According to GGA-PBEsol, an atomically thin sheet of TiSSe (strained +2% along both in-plane axes) has a lowest q = 0 optical phonon frequency ν_opt (minus sign if imaginary) of 123.1 1/cm. According to r2SCAN meta-GGA, Ba2BiTaO6 (space group P4/mmm) has an enthalpy of formation of -2.60 eV per atom. At the PBE+D3(BJ) level, SbB5N6 (space group Amm2) (fixed AlB5N6 cell) shows an average nearest-neighbor distance of 1.463 Å and an average of the 3 shortest interatomic distances from the Sb site of 1.873 Å. According to GGA-PBEsol, B2 iron monoaluminide has a C12 of 148.2 GPa, a C44 of 152.8 GPa, a largest single-site spin moment (m_max) of 0.723 μ_B, a polycrystalline Poisson's ratio ν (Hill average) of 0.262, a longitudinal sound velocity v_l (polycrystalline) of 7.525 km s⁻¹ and a polycrystalline shear wave velocity of 4.271 km s⁻¹. Experimentally, it has an ordered moment of 0 μB (for Fe). At the MACE-MPA-0 (machine-learned potential) level, Y3InN4 (space group R-3m) shows an enthalpy of formation of -1.23 eV per atom. According to PET-OMAD-S (machine-learned potential), niobium diphosphide (space group P6/mmm) has an enthalpy of formation of 0.00 eV per atom. According to DFT-LDA, indium nitride (space group F-43m) (-3% (001) biaxial strain) has a strain energy E_s of 13.16 meV atom⁻¹ and a mean biaxial stress (tension positive) of -4.651 GPa. At the r2SCAN meta-GGA level, LiMg2 (space group P-3m1) shows a density of states within about 0.2 eV of the Fermi energy of 0.412 states/eV per atom. According to GGA-PBE, TaNbO5 (space group Pm) (+1.2% biaxial strain in the (010) plane) has a lattice parameter along the a axis of 3.913 Å, a lattice constant b of 3.868 Å, a lattice parameter c of 6.923 Å, a density of 5.832 g/cm3, an average nearest-neighbor distance of 1.931 Å and a shortest Ta–neighbor distance in the first coordination shell of 1.936 Å. According to HSEsol, InAl6P5As2 (space group Imm2) has a calculated min. direct gap of 1.830 eV. At the GGA-PBE level, Fe3GeS4O (space group P-6m2) (biaxially strained by +2.4% in the (0001) plane, cell otherwise fixed) shows a density of states within about 0.2 eV of the Fermi energy of 0.924 states/eV per atom, a spin polarization near the Fermi level of -62.00 %, a largest single-site spin moment (m_max) of 3.408 μ_B, a strain energy E_s of 7.175 meV atom⁻¹ and a mean biaxial stress (tension positive) of 3.223 GPa. According to DFT-LDA, HfTaNb2N4 (space group Pmm2) (-1.5% (001) biaxial strain) has a density of states within about 0.2 eV of the Fermi energy of 0.311 states/eV per atom and a mean biaxial stress (tension positive) of -10.90 GPa. According to r2SCAN meta-GGA, MnNbAs2 (space group P-3m1) (+1% (0001) biaxial strain) has a magnetic moment of 0.83 Bohr magnetons per atom. At the GGA-PBE level, YSc2InN4 (space group Pmm2) shows a calculated min. direct gap of 0.778 eV. At the PET-OMat-S (machine-learned potential) level, Sb2S2Te (space group I4/mmm) (under 4 GPa pressure) shows a V/N of 24.2 Å^3/atom. According to GGA-PBE, K2BrI (space group P4/mmm) has a lowest q = 0 optical phonon frequency ν_opt (minus sign if imaginary) of 26.53 1/cm and an average high-frequency dielectric constant of 3.026.